| Compound | Symmetry | System | Functional | Remark | Result | observed |
|---|---|---|---|---|---|---|
| ordered BaZr$_{0.5}$Ti$_{0.5}$O$_{3}$ | Fm-3m | uniaxial strain ε = -0.75% along [111] | GGA-PBEsol | - | lowest Γ-point phonon frequency excluding acoustic modes (imaginary reported as negative) 104.8 1/cm; relative permittivity ε$_{r}$ (electronic contribution, averaged over directions) 5.669; directionally averaged long-wavelength refractive index 2.381; optical anisotropy Δn (n$_{e}$ − n$_{o}$) -0.006 | - |
| ZrNbRu | I4mm | in the TaNbRu lattice | r²SCAN | - | lowest Γ-point phonon frequency excluding acoustic modes (imaginary reported as negative) 169.6 1/cm | - |
| SnGe4Se4Te | R3m | - | HSE | - | atomic volume 25.0 Å³ per atom | - |
| MnNi$_{2}$Al$_{3}$ | P4/mmm | - | GGA-PBEsol | - | polycrystalline transverse sound velocity 3.710 km s⁻¹; elastic Debye temperature θ$_{D}$ 537.9 K | - |
| In$_{5}$P$_{3}$S$_{3}$ | Pmm2 | - | r²SCAN | - | atomic volume 26.8 Å³ per atom | - |
| NbVAl$_{6}$ | P4/mmm | - | LDA | - | ΔE$_{f}$ -0.36 eV atom⁻¹ | - |
| WC-type niobium nitride | - | - | GGA-PBEsol | doubtful | intraband plasma frequency ω$_{p}$ (E ∥ c) 1.405 eV | NbN (Fm-3m): plasma energy 10.6 eV (film, ellipsometry) |
| Al3PAs2 | Imm2 | - | mBJ | doubtful | electron effective mass m* 0.36 m₀ | - |